{"compound": "ZrSn2Se6", "space_group": "P-3m1", "system": "P substituting for Se (site 3 of 3), 1 in 24", "method": "r²SCAN+rVV10", "remark": "doubtful", "net spin magnetization integrated over the cell [Bohr magnetons]": 0.995}
{"compound": "chalcopyrite P₂SnZn", "space_group": "#122", "system": "substitutional Mo impurity at the Sn site, 1 out of 10", "method": "HSE06+SOC", "remark": "doubtful: a hybrid seldom loses a moment, so this one has probably kept a false state from its start", "theoretical widest band gap in the vicinity of the Fermi level [eV]": 0.915, "theoretical energy separation between the highest filled and lowest empty states [eV]": 0.915, "net spin magnetization integrated over the cell [Bohr magnetons]": 0.000, "largest local magnetic moment (spin contribution) [Bohr magnetons]": 0.005, "lab value": "undoped P2SnZn (chalcopyrite, I-42d): band gap = 1.6 eV"}
{"compound": "GeS₂", "space_group": "#43", "system": "substitutional Bi impurity at the Ge site (site 1 of 2), 1 out of 12", "method": "r²SCAN", "lattice constant a [Å]": 11.74, "b-axis lattice constant [Å]": 23.14, "unit-cell parameter c [Å]": 7.164, "average distance from the impurity site to the 4 nearest atoms [Å]": 2.624, "relative change in mean atomic volume [%]": -3.360}
{"compound": "As₃In₅S₃", "space_group": "#6", "system": "neutral S vacancy (2-fold site), calculated in a cell of 33 atoms", "method": "HSE06", "theoretical widest band gap in the vicinity of the Fermi level [eV]": 0.711, "theoretical energy separation between the highest filled and lowest empty states [eV]": 0.711}
{"compound": "Ga3AlSeTe5", "space_group": "Cm", "system": "(010) surface, 8.3 Å film", "method": "LDA", "ionization potential (IP) [eV]": 5.4}
{"compound": "AlLaMgPd₂(100) slab", "space_group": "#129", "system": "12.8 Å thick", "method": "WC", "remark": "doubtful: it includes the strain energy of another functional's geometry", "surface formation energy [J/m^2]": 1.2}
{"compound": "Ge₆Y₅", "space_group": "#65", "system": "substitutional Si impurity at the Ge site (9-fold site), 1 out of 18", "method": "r²SCAN", "lattice constant a [Å]": 3.964, "b-axis lattice constant [Å]": 28.98, "unit-cell parameter c [Å]": 4.263, "average distance from the impurity site to the 9 nearest atoms [Å]": 2.939, "relative change in mean atomic volume [%]": -0.303}
{"compound": "Sr2CuGe2", "space_group": "C2/m", "method": "r²SCAN", "smallest interatomic separation [Å]": 2.475}